According to DFT-r2SCAN, orthorhombic ThNa (space group Cmmm) (remark: doubtful: the cell and its end members may not have kept one structure) has an energy of mixing from Th and Na in the Fm-3m structure of 339.6 meV/atom. According to DFT-PBE, the (11-20) face of rhombohedral ordered In0.2Ga0.8Sb (space group R3m) (d_slab = 6.6 Å) (remark: doubtful: it includes the strain energy of another functional's geometry) has a surface energy of 0.4 J/m². According to DFT-PBEsol, monoclinic ordered In0.4Ga0.2Al0.4P (space group Cm) has a bulk modulus of 78 GPa. According to PET-OMAD-S (machine-learned potential), a neutral vacant Si site (VSi) (4-fold site) in orthorhombic Si2GeN4 (space group Imma) (28-site supercell, all Δμ = 0 relative to the elemental phases) has a defect formation energy of 10.0 eV. According to PW91, the (110) face of W (tungsten) (d_slab = 11.2 Å) (remark: doubtful: it includes the strain energy of another functional's geometry) has a surface energy of 3.2 J/m². When W (Im-3m) is measured, the mean surface energy is 2.8 J/m² (crystal-vapor). According to DFT-PBEsol, the (001) face of neighborite (sodium magnesium fluoride) (d_slab = 5.4 Å) has an ionization potential of 7.7 eV. At the GLLB-SC level, the (11-20) face of rhombohedral ZnBeS2 (space group R3m) (d_slab = 5.4 Å) shows a calculated band gap of 4.2 eV. At the mBJ level, a neutral vacant H site (VH) (2-fold site) in orthorhombic MgH2 (magnesium hydride) (space group Imma) (72-atom host supercell) shows a calculated gap between filled and empty levels of 4.502 eV. According to DFT-PBE, neutral antisite Zr on the Hf sublattice (ZrHf) (site 2 of 2) in rhombohedral ordered Hf0.8Zr0.2C (space group R-3m) (30-atom host supercell) has a mean outward shift of the defect site's first shell of neighbours of 0.014 Å and a largest shift of a host atom of 0.014 Å. According to DFT-PBE, the (11-20) face of rhombohedral ordered KCl0.8Br0.2 (space group R-3m) (d_slab = 6.8 Å) has a calculated band gap of 3.8 eV. According to AM05, trigonal In2O3 (indium oxide) (space group P3121) has a volume of 13 Å³ per atom. In experiments on In2O3 (R-3c), the volume is 12.61 Å³/atom (diffraction). At the HSE06@PBE level, ilmenite-type lithium metaarsenate shows a calculated smallest direct gap of 5.762 eV. At the HSE06@PBE level, the (001) surface of galena (PbS) (space group Fm-3m) (15.1 Å film) shows an electron affinity of 3.5 eV. Experimentally, PbS (Fm-3m) has an electron affinity of 4.6 eV (300 K). At the PBE+D3 level, the (10-10) face of trigonal Zn5MgO6 (space group P31m) (d_slab = 9.7 Å) shows an electron affinity of 4.7 eV. According to DFT-PBEsol, the (11-20) face of rhombohedral RuZrN2 (space group R-3m) (d_slab = 9.9 Å) has a surface energy of 3.1 J/m². According to DFT-PBE, a neutral Ti vacancy in α-Ti (space group P63/mmc) (36-atom cell, from the pure elements) has a defect formation energy of 2.1 eV. When Ti (P63/mmc) is measured, the vacancy formation energy is 1.27 eV. At the DFT-PBE level, the (0001) surface of corundum-type Ti2O3 (space group R-3c) (4.7 Å film) shows a surface energy of 1.0 J/m². According to DFT-PBEsol, the (11-20) face of trigonal Hg3SeTe2 (space group P3m1) (d_slab = 9.1 Å) has a surface energy of 0.2 J/m². According to PET-MAD-S 1.6 (machine-learned potential), orthorhombic TiAg2BaSe4 (space group I222) has a lowest optical phonon at the zone centre (negative if imaginary) of 31.29 cm⁻¹. At the HSE06@PBE level, the (010) face of monoclinic Al2GeSiO7 (space group Cm) (d_slab = 3.9 Å) shows an ionization potential of 7.1 eV. According to HSE06@PBE, Ge3Si (space group P63mc) has a calculated smallest direct gap of 0.910 eV. According to DFT-PBE, the (11-20) face of rhombohedral ordered Ga0.25Al0.75As0.25Sb0.75 (space group R3m) (d_slab = 4.3 Å) has an electron affinity of 3.7 eV. According to MACE-MPA-0 (machine-learned potential), tetragonal BiSrBaSb5 (space group P4/mmm) has an energy of formation of -0.4 eV per atom. At the DFT-PBE level, the (100) face of tetragonal WGeSi (space group I4mm) (d_slab = 4.9 Å) (remark: doubtful: it includes the strain energy of another functional's geometry) shows a surface energy of 2.1 J/m². At the DFT-PBEsol level, the (100) surface of YTaO4 (space group I-4m2) (8.0 Å film) shows a calculated smallest direct gap of 3.892 eV. Experiment gives bulk YTaO4 (C2/c) a band gap of 5.0 eV (transmittance). At the r²SCANh level, AlSc2N3 (space group Immm) shows a calculated widest gap near the Fermi level of 1.554 eV and a calculated gap between filled and empty levels of 1.554 eV. According to DFT-r2SCAN, rock-salt ScN (space group Fm-3m) has a volume of 11 Å³ per atom. Experimentally, it has a volume of 11.39 Å³/atom (diffraction). At the DFT (LDA) level, the (11-20) face of hexagonal VHfN2 (space group P-6m2) (d_slab = 3.6 Å) (remark: doubtful: it includes the strain energy of another functional's geometry) shows a surface energy of 2.0 J/m². At the DFT (LDA) level, monoclinic ordered Ta0.5Nb1.5O5 (space group Pm) (remark: doubtful: it includes the strain energy of another functional's geometry) shows an energy of mixing from Ta2O5 and Nb2O5 in the Pbam structure of 0.711 meV/atom. According to DFT-PBE, the (11-20) face of trigonal ordered InP0.5Sb0.5 (space group P3m1) (d_slab = 4.4 Å) has an electron affinity of 3.6 eV. At the PBE0 level, Ge11Si (space group P3m1) shows a calculated widest gap near the Fermi level of 1.538 eV and a calculated gap between filled and empty levels of 1.538 eV. At the SevenNet-0 (machine-learned potential) level, rhombohedral ordered Mg0.5Zn0.5Si0.5Ge0.5O3 (space group R3) shows an elastic Debye temperature of 597.9 K.